First-principles data

As measured, YAsO4 (I41/amd) has a volume of 12.40 Å³/atom (diffraction). With SevenNet-l3i5 (machine-learned potential), we obtain for zircon-type yttrium orthoarsenate a mean atomic volume of 13.6 Å³/atom. Calculations on HfTiS4 [C2/c] with r2SCAN+D3(BJ) yield an average layer-to-layer distance of 5.776 angstrom. With HSE03, we obtain for YOI [P4/nmm] a calculated E_gap of 4.22 eV. With LDA, we obtain for a sheet of Pt3SSe2Te3 [P3m1] (1 layer) (remark: doubtful: it includes the strain energy of another functional's geometry) a formation energy from the elements of -0.34 eV atom⁻¹. Experimentally, GaAs (F-43m) has a band gap of 1.43 eV (zincblende). Calculations on zinc blende gallium(III) arsenide with SCAN yield a calculated smallest direct gap of 0.678 eV. With r²SCAN, we obtain for the (110) face of nantokite (cuprous chloride) (film thickness 11.2 Å) a surface energy per unit area of -0.03 J/m². Calculations on HfCoNiSi2 (100) [I-4m2] (film thickness 3.7 Å) with LDA yield a calculated E_gap of 0.00 eV. Calculations on MnP-type nickel monosilicide (001) [Pnma] (film thickness 5.6 Å) with WC yield an electronic density of states near the Fermi level (within about 0.2 eV) of 0.607 states/eV per atom.